Calculated properties

| crystal | space group | method | result | experiment |
|---|---|---|---|---|
| Na2CdIn | F-43m | DFT-r2SCAN | magnetization M 0.0 Bohr magnetons per atom | - |
| MnFe₄(100) | Fmmm, no. 69 | DFT-r2SCAN | work function φ 3.7 eV | - |
| Mg2HgTe3 | Imm2 | DFT-r2SCAN | electronic dielectric permittivity εel (r2SCAN meta-GGA) 6.60 | - |
| monoclinic hafnium dioxide | P2₁/c, no. 14 | r2SCAN, harmonic | lowest Γ-point optical phonon frequency (r2SCAN, negative if imaginary) 112 cm^-1; r2SCAN frequency of the highest-lying Γ phonon before the LO-TO correction 770 cm^-1; lowest wavenumber of the cell-doubling phonons calculated with r2SCAN (negative if imaginary) 78 cm^-1; most negative vibrational frequency with the r2SCAN meta-GGA (0 if all frequencies are real) 0 cm^-1; ω_max (r2SCAN) 803 cm^-1; mean vibrational frequency from the r²SCAN functional 368 cm^-1 | highest zone-centre phonon 773 cm⁻¹ (Raman scattering) |